DFT results

DFT-r2SCAN run on YLuS3 [#63] finished: strong-absorption edge at α = 10 × 10⁴ cm⁻¹ = 3.072 eV, spectral reflectance at 589 nm = 24.31 %, refractive index at 589 nm = 2.945, k at 589 nm = 0.032, refractive index at 193 nm = 2.065, k at 193 nm = 1.873
AM05 run on AgCuF3(001) surface [#62], film thickness 5.5 Å finished: WF = 6.12 eV
HSE06+D3(BJ) run on o-SiP2 [#62], Ge substituting for P (site 1 of 4), 1 in every 32 substituted (remark: doubtful) finished: calculated largest Eg near the Fermi energy = 0.889 eV [observed: undoped SiP2 (Pnma): optical gap = 2.06 eV (5.5 K, A-exciton photoluminescence)]
DFT-r2SCAN run on Zn2ZrF8 [C2/m], (110) surface, 11.2 Å film finished: IP = 9.04 eV
PBEsol+DMFT run on Sc2CoIn [P4/mmm], (110) surface, 4.5 Å film finished: calculated electronic band gap = 0.00 eV
DFT-PBEsol run on Mn2Fe5Co [R3m], (11-20) surface, 4.8 Å film (remark: doubtful) finished: surface energy per unit area = 3.11 J/m2
DFT-PBEsol run on In2BAs3 [#156], Cd substituting for In (site 4 of 4), 1 in every 16 substituted (remark: doubtful) finished: energy of substitution = 0.34 eV
DFT-PBEsol run on Mg15Y [#187], Zn substituting for Mg (site 5 of 5), 1 in every 30 substituted finished: electronic density of states near the Fermi level (within about 0.4 eV) = 0.483 states/eV per atom